{"compound": "ordered Sn₀.₅Ge₀.₅S₀.₅Te₀.₅", "space_group": "R3m", "system": "(11-20) slab, thickness t = 4.1 Å", "method": "DFT (LDA)", "electron affinity [eV]": 4.1}
{"compound": "GaIn₅Se₆", "space_group": "Cm", "system": "sheet, layer count 2", "method": "r2SCAN+D3(BJ)", "remark": "doubtful", "electron affinity [eV]": 4.3}
{"compound": "MoS₅SeW₂", "system": "neutral point defect V_{S} (site 3 of 5) in a sheet, 27-atom simulation cell", "method": "HSE06@PBE", "remark": "doubtful", "electron affinity [eV]": 4.3}
{"compound": "monoclinic zirconium dioxide", "space_group": "P2₁/c", "system": "(001) slab, thickness t = 10.4 Å", "experiment": "ZrO2 (phase not stated): electron affinity 2.07 eV", "method": "DFT-PBEsol", "electron affinity [eV]": 3.5}
{"compound": "ordered GeTe₀.₂₅Se₀.₇₅", "system": "sheet", "method": "DFT-PBE", "electron affinity [eV]": 3.4}
{"compound": "ordered GeTe₀.₅Se₀.₅", "system": "sheet", "method": "DFT (LDA)", "electron affinity [eV]": 3.7}
{"compound": "beta-gallium(III) oxide", "space_group": "C2/m", "system": "(100) slab, thickness t = 18.2 Å", "experiment": "electron affinity 4 eV (single crystal, (100) face, photoemission spectroscopy)", "method": "RPBE", "electron affinity [eV]": 4.8}
{"compound": "roquesite (copper indium sulfide)", "system": "(110) slab, thickness t = 9.9 Å", "experiment": "CuInS2 (chalcopyrite, I-42d): electron affinity 4.04 eV", "method": "DFT (LDA)", "electron affinity [eV]": 4.9}
{"compound": "corundum (aluminum oxide)", "system": "(0001) slab, thickness t = 8.7 Å", "experiment": "Al2O3 (phase not stated): electron affinity 1.92 eV", "method": "DFT-PBEsol", "electron affinity [eV]": 1.8}
{"compound": "zincblende gallium nitride", "system": "(110) slab, thickness t = 11.0 Å", "experiment": "GaN (P63mc): electron affinity 4.1 eV", "method": "PBE+D2", "electron affinity [eV]": 4.0}
{"compound": "BiCdClS₂", "space_group": "Pnma", "system": "(001) slab, thickness t = 12.5 Å", "method": "DFT (LDA)", "electron affinity [eV]": 4.4}
{"compound": "rubidium monoxide", "space_group": "R-3m", "system": "(11-20) slab, thickness t = 10.7 Å", "method": "DFT-r2SCAN", "electron affinity [eV]": 1.6}
{"compound": "Ge₂Se₃Sn", "space_group": "P3m1", "system": "(11-20) slab, thickness t = 8.0 Å", "method": "DFT-PBE", "electron affinity [eV]": 4.0}
{"compound": "ordered Ga₀.₅Al₀.₅N", "space_group": "P3m1", "system": "(11-20) slab, thickness t = 4.8 Å", "method": "DFT (LDA)", "electron affinity [eV]": 4.3}
{"compound": "ordered GaP₀.₂₅As₀.₇₅", "space_group": "Cm", "system": "(010) slab, thickness t = 8.0 Å", "method": "HSE06@PBE", "electron affinity [eV]": 3.7}
{"compound": "CuIn2PS2", "space_group": "I-4m2", "system": "(100) surface, 4.0 Å film", "method": "DFT-HSE06", "electron affinity [eV]": 3.8}
{"compound": "chalcopyrite-type zinc germanium phosphide", "system": "(110) slab, thickness t = 7.7 Å", "experiment": "ZnGeP2 (I-42d): electron affinity 3.5 eV", "method": "DFT-PBEsol", "electron affinity [eV]": 4.7}
{"compound": "zinc-blende AlAs", "space_group": "F-43m", "system": "(110) surface, 10.1 Å film", "experiment": "AlAs (zincblende, F-43m): electron affinity 3.5 eV (298 K)", "method": "DFT-PBEsol", "electron affinity [eV]": 4.7}
{"compound": "zinc tungstate", "space_group": "P2/c", "system": "(001) slab, thickness t = 10.0 Å", "method": "DFT-PBE", "electron affinity [eV]": 4.5}
{"compound": "chalcopyrite magnesium silicon nitride", "system": "(110) slab, thickness t = 8.1 Å", "method": "PBE0@PBE", "electron affinity [eV]": 2.1}
{"compound": "Pb₂Se₃Sn", "space_group": "Immm", "system": "(100) slab, thickness t = 4.3 Å", "method": "DFT-PBEsol", "electron affinity [eV]": 3.4}
{"compound": "SSeW", "space_group": "R3m", "system": "sheet, layer count 3", "method": "rVV10", "remark": "doubtful", "electron affinity [eV]": 3.4}
{"compound": "AlGa₅P₆", "space_group": "Cm", "system": "(010) slab, thickness t = 5.8 Å", "method": "DFT-PBE", "electron affinity [eV]": 5.0}
{"compound": "ordered In₀.₅Ga₀.₅S", "space_group": "R3m", "system": "sheet, layer count 4", "method": "HSE06@PBE", "remark": "doubtful", "electron affinity [eV]": 4.0}
{"compound": "bismuth oxyselenide", "space_group": "I4/mmm", "system": "(101) slab, thickness t = 11.1 Å", "method": "PBE+D4", "electron affinity [eV]": 3.2}
{"compound": "gallium telluride", "system": "neutral point defect V_{Te} in a sheet, 36-atom simulation cell", "method": "WC", "remark": "doubtful", "electron affinity [eV]": 4.5}
{"compound": "GaIn₅N₆", "space_group": "P31m", "system": "(10-10) slab, thickness t = 10.4 Å", "method": "r2SCAN+D3(BJ)", "electron affinity [eV]": 4.7}
{"compound": "tantala", "space_group": "Cmmm", "system": "(110) slab, thickness t = 14.9 Å", "experiment": "Ta2O5 (phase not stated): electron affinity 3.3 eV", "method": "DFT-PBE", "electron affinity [eV]": 4.1}
{"compound": "AlGaO₃", "space_group": "R-3", "system": "(0001) slab, thickness t = 8.8 Å", "method": "DFT-PBE", "electron affinity [eV]": 2.8}
{"compound": "ordered Sb₂Se₁.₅Te₁.₅", "space_group": "Pm", "system": "sheet, 1-layer-thick film", "method": "PBE+D3(BJ)", "electron affinity [eV]": 4.2}
{"compound": "antifluorite Li2Se", "space_group": "Fm-3m", "system": "(111) surface, 17.2 Å film", "method": "DFT-HSE06", "electron affinity [eV]": 1.1}
{"compound": "ordered In₀.₅Ga₀.₅P₀.₅As₀.₅", "space_group": "P3m1", "system": "(11-20) slab, thickness t = 6.1 Å", "method": "DFT-PBE", "electron affinity [eV]": 4.5}